Calculated properties

We ran HISS+SOC on Ru₂LaSiGeN (#107) and found that its calculated band-gap energy is 0.00 eV. When B19 TiAu (Pmma) (-3% biaxial strain in the (100) plane, other dimensions held) is calculated with AM05+SOC, the DOS near E_F (about ±0.2 eV) is 1.079 states/eV per atom, the maximum spin magnetic moment on a single atom is 0.345 μ_B and the max. abs. orbital moment on a single atom is 0.004 μ_B. In the lab, unstrained TiAu (orthorhombic Pmma) shows an ordered moment of 0.15 μB (for Ti, neutron diffraction). When SrO₂ (strontium dioxide) (#15) is calculated with DFT-PBEsol, the shear modulus (VRH average) is 34.10 GPa, the E_VRH is 88.79 GPa, the isotropic Poisson ratio (VRH) is 0.302, the longitudinal wave velocity of the polycrystalline aggregate is 5.176 km/s, the speed of sound (shear waves, polycrystal) is 2.758 km/s and the elastic Debye temperature θ_D is 373.9 K. When VCsF₃ (#221) is calculated with hybrid DFT (HSE06), the bulk modulus B is 69 GPa. When AlCuCoIr (#216) is calculated with DFT (r2SCAN), the lowest optical-branch frequency at the BZ center (negative for an imaginary mode) is 165.2 cm-1. When ordered HgGe₀.₅Si₀.₅As₂ (#82) is calculated with SOGGA, the lowest optical-branch frequency at the BZ center (negative for an imaginary mode) is 22.29 cm-1. When InIrZrMg (#216) (+3% uniaxial deformation along [110]) is calculated with DFT-PBEsol (remark: doubtful), the total (electronic + ionic) dielectric constant is 38.3. When AcCsO₂ (#194) is calculated with DFT-PBEsol, the formation energy per atom is -2.60 eV/atom. We ran DFT (r2SCAN) on Ag₂Cu₃Ni (#164) (+2% uniaxial deformation along [0001]) and found that its lowest optical-branch frequency at the BZ center (negative for an imaginary mode) is 43.66 cm-1. When InGa₅PBi₅ (#156) is calculated with DFT-PBEsol, the bulk modulus B is 44 GPa. When C54 TiSi2 (Fddd) (-1.6% biaxial strain in the (100) plane) is calculated with DFT-PBEsol, the total EPC strength λ is 0.252 and the electronic mean free path at room temperature is 14.00 nm. We ran r2SCAN+rVV10 on L12 trinickel aluminide (+1.6% equibiaxial strain in (001)) and found that its mean atomic volume is 11.0 Å³ per atom. We ran DFT (LDA) on MnNbTe₄ (#10) and found that its DOS near E_F (about ±0.2 eV) is 0.728 states/eV per atom, its spin polarisation near the Fermi level is 1.74 % and its maximum spin magnetic moment on a single atom is 3.192 μ_B. When PtRh₂ScB (#123) is calculated with PET-MAD-S 1.6 (machine-learned potential), the mean atomic volume is 14.1 Å³ per atom. We ran hybrid DFT (HSE06) on ZrSi2-type hafnium digermanide (-2% uniaxial deformation along [001]) and found that its DOS near E_F (about ±0.2 eV) is 0.240 states/eV per atom, its ΔE vs. the undeformed cell is 4.369 meV atom⁻¹ and its axial stress under uniaxial loading (tensile positive) is -4.228 GPa. When InAgCa (#139) is calculated with r2SCAN+SOC, the formation energy per atom is -0.40 eV/atom. We ran SevenNet-l3i5 (machine-learned potential) on Ga₄CO₄ (#82) and found that its formation energy per atom is -1.29 eV/atom. We ran DFT (r2SCAN) on CaIn₂O₄ (calcium indium oxide) (#227) and found that its total (electronic + ionic) dielectric constant is 9.3. We ran DFT-PBEsol on ZnMg₂O₃ (#139) (at 4 gigapascals) and found that its mean atomic volume is 9.3 Å³ per atom. We ran DFT-PBEsol on Pb₄CGe₃ (#115) (+1.5% equibiaxial strain in (001)) and found that its lowest optical-branch frequency at the BZ center (negative for an imaginary mode) is 24.40 cm-1. When SiP (R3m) is calculated with r2SCAN+D3(BJ), the total-energy difference E − E_R3̄m is 0.41 meV atom⁻¹. When ordered Cd₀.₅Hg₀.₂₅Zn₀.₂₅Te (#8) is calculated with DFT (r2SCAN), the lowest optical-branch frequency at the BZ center (negative for an imaginary mode) is 23.02 cm-1. We ran DFT (r2SCAN) on Cs₂SbF₅ (#63) and found that its total (electronic + ionic) dielectric constant is 7.2. When ZnSiAs₂ (zinc silicon diarsenide) (#160) (+1% equibiaxial strain in (112̄0)) is calculated with DFT (r2SCAN), the lowest optical-branch frequency at the BZ center (negative for an imaginary mode) is 68.01 cm-1.